Hf8C3N3 (C2/m)
functional: LAK
density of states within about 0.4 eV of the Fermi energy: 0.413 states/eV per atom

Ba2FeNbO6 (BFN) (Amm2), without spin polarization
functional: DFT (PBEsol)
remark: doubtful
density of states within about 0.4 eV of the Fermi energy: 0.588 states/eV per atom

ZrHf5N6 (P2/m), uniaxial strain ∥ [010]: -0.5%
functional: DFT (PBEsol)
density of states within about 0.4 eV of the Fermi energy: 0.292 states/eV per atom
energy difference ΔE with respect to the unstrained lattice: 0.345 meV atom⁻¹
uniaxial stress σ (positive in tension): -1.831 GPa

MoTaO4 (P21/c)
functional: DFT (PBE)
density of states within about 0.4 eV of the Fermi energy: 0.456 states/eV per atom

α-dicobalt silicide, ferromagnetic
functional: DFT-LDA
density of states within about 0.4 eV of the Fermi energy: 1.000 states/eV per atom
near-E_F spin polarization: -14.31 %
largest on-site spin moment: 0.470 Bohr magnetons

Sn5SbAs6 (Cm)
functional: vdW-DF-cx
density of states within about 0.4 eV of the Fermi energy: 0.397 states/eV per atom

Nb8N5 (P4/mmm)
functional: DFT-LDA
density of states within about 0.4 eV of the Fermi energy: 0.562 states/eV per atom

MnLiAs (P4/nmm)
functional: DFT-LDA
density of states within about 0.4 eV of the Fermi energy: 0.345 states/eV per atom
largest on-site spin moment: 3.206 Bohr magnetons
observed: ordered moment = 3.72 μB (for Mn, at 1.6 K, by neutron diffraction, on a powder)